According to PBE, rhombohedral ordered CdS0.5Se0.25Te0.25 (R3m) has a mean atomic volume of 29.5 Å³ per atom. According to MACE-MPA-0 (machine-learned potential), CaSrHf2O6 (P4/mmm) has a mean atomic volume of 14.0 Å³ per atom. According to PBEsol, 4H-Si has a mean atomic volume of 20.1 Å³ per atom. Measurements on Si (Fd-3m) find a volume of 20.02 Å³/atom (diffraction). According to PBEsol, tetragonal Ru2Ba3O7 (I4/mmm) has a mean atomic volume of 13.9 Å³ per atom. According to PBEsol, tetragonal Ru5Nb4Ti (P4/mmm) has a mean atomic volume of 15.2 Å³ per atom. According to SevenNet-l3i5 (machine-learned potential), hexagonal ordered Ta0.5Nb0.5C (P-6m2) has a mean atomic volume of 13.3 Å³ per atom. According to PBE, orthorhombic Ru2WZr3Si3 (Amm2) (+0.5% isotropic strain within the (100) plane) has a mean atomic volume of 16.4 Å³ per atom. At the BLYP level, orthorhombic Bi4Ga4CdFe (C222) (under 4.5 GPa pressure) shows a mean atomic volume of 25.5 Å³ per atom. At the PBE level, tetragonal Hg2Ca3 (P4/mbm) (-0.75% isotropic strain within the (110) plane) shows a mean atomic volume of 30.7 Å³ per atom. According to PET-MAD-S 1.6 (machine-learned potential), tetragonal PtTaGe (P4/nmm) (under 4 GPa pressure) has a mean atomic volume of 16.5 Å³ per atom. At the r2SCAN level, cubic ScAlO3 (Pm-3m) shows a mean atomic volume of 9.4 Å³ per atom. In the lab, ScAlO3 (Pnma) shows a volume of 9.30 Å³/atom (293 K, diffraction). At the PBE level, rhombohedral ordered In0.8Al0.2P (R3m) shows a mean atomic volume of 25.2 Å³ per atom. According to PBEsol, NiCu3Al4 (P4/mmm) (+0.75% biaxial strain in the (110) plane) has a mean atomic volume of 12.7 Å³ per atom. According to PBE+D3(BJ), trigonal VMoS2Te2 (P3m1) (-1.5% strain applied along the [1-100] axis) has a mean atomic volume of 20.2 Å³ per atom. At the MACE-MPA-0 (machine-learned potential) level, tetragonal Pd2BaPSb (P4mm) (-1% isotropic strain within the (001) plane) shows a mean atomic volume of 23.6 Å³ per atom. According to optB88-vdW, Ba3Ti2SnO9 (P4/mmm) has a mean atomic volume of 13.6 Å³ per atom. According to r2SCAN, wurtzite InAs (P63mc) (-3% biaxial strain in the (0001) plane) has a mean atomic volume of 27.3 Å³ per atom. Experiment gives unstrained InAs (F-43m) a volume of 27.79 Å³/atom (diffraction). According to PBEsol, trigonal Al2BiScO6 (P-3m1) has a mean atomic volume of 11.5 Å³ per atom. According to r2SCAN+D3(BJ), rhombohedral AlGa4InP6 (R3) (+1% isotropic strain within the (0001) plane) has a mean atomic volume of 21.2 Å³ per atom. At the PBE level, tetragonal NbZr2HfO8 (P-4m2) (+0.75% isotropic strain within the (001) plane) shows a mean atomic volume of 11.4 Å³ per atom. At the PBEsol level, D8m Mo5Si3 shows a mean atomic volume of 14.1 Å³ per atom. As measured, it has a volume of 14.17 Å³/atom (diffraction). At the LDA level, Pb2ZrTiO6 (P4/mmm) (at 12 GPa) shows a mean atomic volume of 12.1 Å³ per atom. At the PET-MAD-S 1.6 (machine-learned potential) level, tetragonal BiLiSe2 (P4mm) shows a mean atomic volume of 25.4 Å³ per atom. According to PBE+D3(BJ), rhombohedral AlCuAsI (R3m) has a mean atomic volume of 22.5 Å³ per atom. At the PBE level, ZrPt3Si3Ge (Pm) (at 4 GPa) shows a mean atomic volume of 15.9 Å³ per atom. At the PET-MAD-S 1.6 (machine-learned potential) level, trigonal CuNa2Cl3 (P-3m1) shows a mean atomic volume of 19.8 Å³ per atom. According to PBE, monoclinic Ga7P4Sb3 (Cm) (+1.5% isotropic strain within the (001) plane) has a mean atomic volume of 24.9 Å³ per atom. At the PBEsol level, rhombohedral LaAs2AlO6 (R3) (under 7.5 GPa pressure) shows a mean atomic volume of 12.0 Å³ per atom. At the SevenNet-0 (machine-learned potential) level, monoclinic CrKAs2O7 (C2) (-3% isotropic strain within the (001) plane) (remark: doubtful: the cells may differ in a second way, such as a distortion that only some of them made, so their differences needn't come from the stated change) shows a mean atomic volume of 18.5 Å³ per atom. According to PET-MAD-S 1.6 (machine-learned potential), rhombohedral ordered Sn1.5Ge1.5N4 (R3) (+1.6% isotropic strain within the (0001) plane) has a mean atomic volume of 13.5 Å³ per atom. At the BLYP level, Ta6CN2 (P312) (-0.8% biaxial strain in the (10-10) plane) shows a mean atomic volume of 13.9 Å³ per atom. At the PET-MAD-S 1.6 (machine-learned potential) level, NbCrGe (P-62m) (+1.5% uniaxial strain along [0001]) shows a mean atomic volume of 14.7 Å³ per atom.